{"formula": "Zr2AgNi3In2", "sg": "P-4m2", "xc": "r²SCAN", "mean density of states in a window of roughly ±0.2 eV centred on EF [states/eV per atom]": 0.632, "arithmetic mean of the Voigt and Reuss shear moduli [GPa]": 47.86, "E_VRH [GPa]": 129.0, "elastic stiffness coefficient c11 [GPa]": 219.9, "elastic stiffness coefficient c12 [GPa]": 84.05, "elastic stiffness coefficient c13 [GPa]": 121.8}
{"formula": "WZrS4", "sg": "Cmm2", "xc": "rev-vdW-DF2", "mean density of states in a window of roughly ±0.2 eV centred on EF [states/eV per atom]": 0.615}
{"formula": "Co2Pt2Ni3", "sg": "Cm", "xc": "r²SCAN", "mean density of states in a window of roughly ±0.2 eV centred on EF [states/eV per atom]": 0.868, "spin polarization near EF [%]": -67.91, "maximum site-projected spin moment [Bohr magnetons]": 2.110}
{"formula": "ordered NiSi0.5Ge0.5", "sg": "Fm-3m, cubic", "case": "at 4 GPa", "xc": "SCAN", "mean density of states in a window of roughly ±0.2 eV centred on EF [states/eV per atom]": 0.326, "mean Fermi velocity ⟨vF⟩ [10⁵ m/s]": 6.831}
{"formula": "Cr1 O6 Rh1 Tl1", "sg": "P312, trigonal", "xc": "rSCAN", "remark": "doubtful: the run may have ended in a false, metastable or unconverged electronic or spin state", "mean density of states in a window of roughly ±0.2 eV centred on EF [states/eV per atom]": 0.608, "maximum site-projected spin moment [Bohr magnetons]": 0.277}
{"formula": "MgCu2ZnO4", "sg": "Pmm2", "xc": "rev-vdW-DF2", "mean density of states in a window of roughly ±0.2 eV centred on EF [states/eV per atom]": 0.335, "spin polarization near EF [%]": -9.15, "maximum site-projected spin moment [Bohr magnetons]": 0.307}
{"formula": "Mg2NbO3", "sg": "P-3m1", "case": "on the lattice of Mg2VO3", "xc": "GGA-PBEsol", "mean density of states in a window of roughly ±0.2 eV centred on EF [states/eV per atom]": 0.155}
{"formula": "CaRh3Ge2", "sg": "P6/mmm", "xc": "HSE", "remark": "doubtful: differences from other cells or methods may come from unequal k-meshes, smearings or other settings", "mean density of states in a window of roughly ±0.2 eV centred on EF [states/eV per atom]": 0.309}
{"formula": "As1 Hg1 P1", "sg": "R3m, rhombohedral", "xc": "LDA", "mean density of states in a window of roughly ±0.2 eV centred on EF [states/eV per atom]": 0.049}
{"formula": "Hg5Se4Te", "sg": "Immm", "case": "on the lattice of Sn5Se4Te", "xc": "TASK", "remark": "doubtful", "mean density of states in a window of roughly ±0.2 eV centred on EF [states/eV per atom]": 0.536}
{"formula": "Pd1 Si1", "sg": "F-43m, cubic", "xc": "r²SCAN", "mean density of states in a window of roughly ±0.2 eV centred on EF [states/eV per atom]": 0.418, "mean Fermi velocity ⟨vF⟩ [10⁵ m/s]": 10.23, "structural energy difference relative to the Pnma form [meV per atom]": 518.0}
{"formula": "Co3 Ir1 Ta1 Ti1", "sg": "R3m, rhombohedral", "xc": "GGA-PBEsol", "mean density of states in a window of roughly ±0.2 eV centred on EF [states/eV per atom]": 1.483, "spin polarization near EF [%]": -1.10, "maximum site-projected spin moment [Bohr magnetons]": 0.281}
{"formula": "Ba1 Ca2 Sn1", "sg": "Cmcm, orthorhombic", "case": "biaxial ε∥ = +1.6%, (001) plane", "xc": "GGA-PBEsol", "mean density of states in a window of roughly ±0.2 eV centred on EF [states/eV per atom]": 0.509, "ΔE vs. the undeformed cell [meV per atom]": 1.727, "mean in-plane stress σ∥ (positive = tensile) [GPa]": 0.488}
{"formula": "Hf2 Pd1 Sb3", "sg": "P-4m2, tetragonal", "xc": "GGA-PBEsol", "mean density of states in a window of roughly ±0.2 eV centred on EF [states/eV per atom]": 0.527, "arithmetic mean of the Voigt and Reuss shear moduli [GPa]": 40.82, "E_VRH [GPa]": 109.6, "elastic stiffness coefficient c11 [GPa]": 153.7, "elastic stiffness coefficient c12 [GPa]": 111.1, "elastic stiffness coefficient c13 [GPa]": 83.01}
{"formula": "In4GaAs5", "sg": "R-3m", "xc": "GGA-PBEsol", "remark": "doubtful", "mean density of states in a window of roughly ±0.2 eV centred on EF [states/eV per atom]": 0.528}
{"formula": "Co1 V1", "sg": "Pm-3m, cubic", "xc": "HSE", "mean density of states in a window of roughly ±0.2 eV centred on EF [states/eV per atom]": 0.268, "spin polarization near EF [%]": 60.98, "maximum site-projected spin moment [Bohr magnetons]": 1.798}
{"formula": "Co1 Ga5 Lu1", "sg": "P4/mmm, tetragonal", "case": "uniaxial [110] strain of +1.6%", "xc": "GGA-PBEsol", "mean density of states in a window of roughly ±0.2 eV centred on EF [states/eV per atom]": 0.279, "ΔE vs. the undeformed cell [meV per atom]": 1.513, "σ (uniaxial, tension positive) [GPa]": 2.001}
{"formula": "Fe1 N1 Ti1", "sg": "P4/nmm, tetragonal", "xc": "PBEsol+SOC", "mean density of states in a window of roughly ±0.2 eV centred on EF [states/eV per atom]": 0.596, "maximum site-projected spin moment [Bohr magnetons]": 2.313, "max. abs. orbital moment on a single atom [Bohr magnetons]": 0.053}
{"formula": "Ag1 Pd2 W1", "sg": "P4/mmm, tetragonal", "case": "at 16 GPa", "xc": "HSE", "mean density of states in a window of roughly ±0.2 eV centred on EF [states/eV per atom]": 0.675, "mean Fermi velocity ⟨vF⟩ [10⁵ m/s]": 4.725}
{"formula": "Cr1 Fe1 V1", "sg": "P4/nmm, tetragonal", "xc": "GGA-PBEsol", "mean density of states in a window of roughly ±0.2 eV centred on EF [states/eV per atom]": 0.673, "spin polarization near EF [%]": -1.03, "maximum site-projected spin moment [Bohr magnetons]": 1.760, "MCA energy (positive for easy-axis anisotropy) [meV per atom]": -0.007, "MCA energy density (+ easy axis, − easy plane) [MJ/m³]": -0.093, "local orbital moment on the most magnetic species [Bohr magnetons]": 0.035}
{"formula": "Mn2AlB2 MAB phase", "sg": "Cmmm, orthorhombic", "case": "biaxial ε∥ = +1.2%, (100) plane", "xc": "HSE", "mean density of states in a window of roughly ±0.2 eV centred on EF [states/eV per atom]": 0.115, "spin polarization near EF [%]": 96.56, "maximum site-projected spin moment [Bohr magnetons]": 0.633, "ΔE vs. the undeformed cell [meV per atom]": 4.289, "mean in-plane stress σ∥ (positive = tensile) [GPa]": 6.235, "measured": "unstrained Mn2AlB2 (Cmmm): ordered moment = 0.71 μB (for Mn, 1.6 K, neutron powder diffraction)"}
{"formula": "Ge3 Mo1 Nb2 Si3", "sg": "C2, monoclinic", "xc": "GGA-PBEsol", "mean density of states in a window of roughly ±0.2 eV centred on EF [states/eV per atom]": 0.342}
{"formula": "C3 O1 Sn4", "sg": "Cmmm, orthorhombic", "xc": "optPBE-vdW", "mean density of states in a window of roughly ±0.2 eV centred on EF [states/eV per atom]": 0.198}
{"formula": "Ge3SiC6", "sg": "R3m", "xc": "vdW-DF", "mean density of states in a window of roughly ±0.2 eV centred on EF [states/eV per atom]": 0.134}
{"formula": "Y4Au3Sb", "sg": "I4/mmm", "case": "on the lattice of Ca4Au3Sb", "xc": "HSE", "mean density of states in a window of roughly ±0.2 eV centred on EF [states/eV per atom]": 0.508}
{"formula": "NpAsS", "sg": "P4/nmm", "case": "+1% biaxial strain in the (001) plane", "xc": "r²SCAN", "mean density of states in a window of roughly ±0.2 eV centred on EF [states/eV per atom]": 0.541, "spin polarization near EF [%]": 72.01, "maximum site-projected spin moment [Bohr magnetons]": 3.570, "ΔE vs. the undeformed cell [meV per atom]": 2.910, "mean in-plane stress σ∥ (positive = tensile) [GPa]": 2.062}
{"formula": "MoRu2", "sg": "C2/m", "case": "+2% uniaxial strain along [100]", "xc": "r²SCAN", "mean density of states in a window of roughly ±0.2 eV centred on EF [states/eV per atom]": 0.797, "ΔE vs. the undeformed cell [meV per atom]": 6.899, "σ (uniaxial, tension positive) [GPa]": 7.657}
{"formula": "Ba1 Hf1 Se3", "sg": "P6_3/mmc, hexagonal", "case": "cell parameters taken from BaTiSe3", "xc": "r²SCAN", "remark": "doubtful", "mean density of states in a window of roughly ±0.2 eV centred on EF [states/eV per atom]": 0.113}
{"formula": "Nb1 Si4 Ti1", "sg": "F222, orthorhombic", "case": "uniaxial [010] strain of -1.2%", "xc": "SCAN", "mean density of states in a window of roughly ±0.2 eV centred on EF [states/eV per atom]": 0.243}
{"formula": "La1 Pt1 Sn2", "sg": "P2_1/m, monoclinic", "xc": "WC", "mean density of states in a window of roughly ±0.2 eV centred on EF [states/eV per atom]": 0.370}
{"formula": "Au1 Cd1 P1", "sg": "P6_3/mmc, hexagonal", "xc": "TM", "mean density of states in a window of roughly ±0.2 eV centred on EF [states/eV per atom]": 0.272}
{"formula": "Ca1 F6 In1", "sg": "Fm-3m, cubic", "case": "biaxial ε∥ = +3%, (001) plane", "xc": "LDA+SOC", "remark": "doubtful: the average over energy may be far from the value at the Fermi level itself, and can even change the other way", "mean density of states in a window of roughly ±0.2 eV centred on EF [states/eV per atom]": 1.722}